Calculated properties

Crystal	Space group	Case	Functional	Remark	Result	measured
hexagonal Zr3Ti2Si3	P6_3/mcm	Hf dopant on a Ti site, 25% Hf doping	PBE	-	electronic density of states near the Fermi level (within about 0.4 eV) 0.590 states/eV per atom	-
rhombohedral WSTe	R3m	isolated sheet, 2-layer slab	PBE	doubtful	electron affinity χ 5.7 eV	-
trigonal AuInTe2	P3m1	-	PET-OMat-S (machine-learned potential)	-	formation enthalpy -0.2 eV atom⁻¹	-
trigonal NbHf2S2Te4	P3m1	Sb dopant on a S site (next to 3 Hf), 1 out of 8	LDA	-	electronic density of states near the Fermi level (within about 0.4 eV) 0.469 states/eV per atom	-
CsRbAgSbCl6	F-43m	-	LDA (VWN)	-	m_e* 0.34 mₑ	-
trigonal Mg3SSe2	P3m1	-	PBEsol	-	formation enthalpy -1.3 eV atom⁻¹	-
β-HgS	F-43m	(110) surface, 4.2 Å film	r2SCAN	-	electron affinity χ 4.3 eV	-
monoclinic Ga2AlN2P	Cm	neutral vacancy on the N sublattice (site 4 of 4), vs. pure elements, 24 atoms/cell	LDA	doubtful: it includes the strain energy of another functional's geometry	defect formation energy 3.3 eV	-
rhombohedral RuIr	R-3m	-	PBE	-	lattice parameter along the a axis 2.715 Å; unit-cell edge length c 26.62 Å; crystallographic density D_x 17.20 g/cm^3; average nearest-neighbor distance 2.690 Å; shortest interatomic distance d_min 2.671 Å	-
trigonal HfSSe	P3m1	neutral vacancy on the Se sublattice, vs. pure elements, 27 atoms/cell	PBE+D3(BJ)	-	defect formation energy 3.5 eV	-
triclinic Cd3ZnS4	P1	-	LDA	-	calculated largest eigenvalue gap in the neighborhood of the Fermi level 1.055 eV; calculated HOMO-LUMO gap 1.055 eV	-
TeO2	P43212	neutral O vacancy, 24-atom cell	B3LYP	-	calculated largest eigenvalue gap in the neighborhood of the Fermi level 2.679 eV; calculated HOMO-LUMO gap 2.679 eV	undoped TeO2 (α, P41212): optical gap 3.75 eV
zincite (zinc(II) oxide)	-	(10-10)-oriented surface, 11.2 Å thick	HSE06@PBE	-	ionization potential (IP) 7.3 eV	ionisation energy 7.82 eV ((10-10) face)
beta-gallium(III) oxide	C2/m	-	PBEsol	-	shortest interatomic distance d_min 1.838 Å	-
trigonal TaSnSe4	P-3m1	Al dopant on a Sn site, 1 out of 4	PBE+D3(BJ)	-	lattice parameter along the a axis 3.602 Å; unit-cell edge length c 12.10 Å; mean distance between the dopant and its 6 nearest neighbours 2.549 Å; volume change per atom -2.469 %	-
rhombohedral CoAlO3	R-3	Ga dopant on an Al site, 1 out of 8	optB88-vdW	doubtful: it includes the strain energy of another functional's geometry	ΔE_sub 3.4 eV	-
hexagonal Zr12Co2AlInSb2	P-6	-	MACE-MPA-0 (machine-learned potential)	-	Hill-averaged shear modulus G_H 47.28 GPa; VRH Young's modulus 123.7 GPa; highest Γ-point phonon frequency of the simulation cell 253.0 cm-1; ΔH_mix relative to Zr6CoAlSb (P-62m) and Zr6CoInSb (P-62m) 0.185 meV/atom	-
Ga2Al3P2As3	Imm2	(100) surface, 8.0 Å film	PBEsol+D3(BJ)	-	electron affinity χ 4.2 eV	-
orthorhombic TiCrO4	Cmmm	(010)-oriented surface, 9.7 Å thick	PBE	-	WF 5.9 eV	-
wurtzite aluminium phosphide	P6_3mc	-	HSE06@PBE	-	calculated bandgap energy 2.7 eV	AlP (F-43m): band gap 2.45 eV (300 K, indirect)
α-SnO	P4/nmm	sheet, 4 layers	r2SCAN+rVV10	-	electron affinity χ 4.0 eV	SnO (P4/nmm): electron affinity 3.8 eV (printed film about 4 nm thick, UPS)
cubic indium(III) phosphide	F-43m	neutral vacancy on the In sublattice, 32 atoms per supercell	r2SCAN	doubtful: the moment doesn't fit the electron count, so bands are partly filled on this k-mesh	calculated largest eigenvalue gap in the neighborhood of the Fermi level 0.753 eV; calculated HOMO-LUMO gap 0.000 eV	undoped InP (zincblende, F-43m): band gap 1.34 eV (298 K, direct)
rhombohedral HgZn4Se3Te2	R3m	-	PET-OMAD-S (machine-learned potential)	-	formation enthalpy -0.5 eV atom⁻¹	-
matlockite PbFCl	-	(100)-oriented surface, 10.2 Å thick	HSE06@PBE	-	calculated bandgap energy 4.6 eV	bulk PbFCl (P4/nmm): optical gap 4.59 eV (single crystal, transmission edge)
monoclinic cadmium hafnate (CdHfO3)	C2/m	(001)-oriented surface, 21.2 Å thick	PBE	-	electron affinity χ 3.7 eV	-
tetragonal PbCdSe2	P4/mmm	-	PBE	-	electronic density of states near the Fermi level (within about 0.4 eV) 0.158 states/eV per atom	-
monoclinic HfSnS2Se2	P2/m	-	PET-OMAD-S+D3(BJ) (machine-learned potential)	-	cell volume per atom 22 Å^3/atom	-
tetragonal Fe2CoPd	P4/mmm	-	MACE-MPA-0 (machine-learned potential)	-	cell volume per atom 13 Å^3/atom	-
trigonal GaBSb2	P3m1	(11-20)-oriented surface, 4.0 Å thick	PBEsol	-	ionization potential (IP) 5.1 eV	-
vacancy-ordered double perovskite rubidium hexabromostannate	Fm-3m	(111)-oriented surface, 18.4 Å thick	PW91	doubtful: it includes the strain energy of another functional's geometry	specific surface energy 0.1 J m⁻²	-
monoclinic HfTiGa2As2	C2	(100)-oriented surface, 4.4 Å thick	PBEsol	-	WF 4.3 eV	-
tetragonal AgIr	P4/mmm	-	PBE	-	cell volume per atom 16 Å^3/atom	-